Computed values

DFT-r2SCAN predicts that the hcp zinc metal(0001) surface in P6<sub>3</sub>/mmc has a specific surface energy of 0.4 J/m². When it is measured, the surface energy is 0.4 J/m² (single crystal, (0001) face, 298 K, approximate value, cleavage).
HSE06 (on a learned potential's structures, which DFT didn't relax again where its forces were small, with any size correction from that potential's own relaxations, and in HSE06's lattice) gives ordered Ge<sub>0.75</sub>Si<sub>0.25</sub>O<sub>2</sub> in P3<sub>2</sub>21 (remark: here with no correction for the supercell's size) a HSE06 hydrogen interstitial migration energy for three-dimensional diffusion of 0.30 eV.
DFT-r2SCAN predicts that orthorhombic dichromium boride has a cell volume per atom of 9 Å^3/atom. Experimentally, Cr2B (I4/mcm) has a volume of 9.67 Å³/atom (diffraction).
DFT-HSE06 predicts that 1T-TiS2 in P-3m1 has a calculated E<sub>g</sub>^dir of 1.12 eV.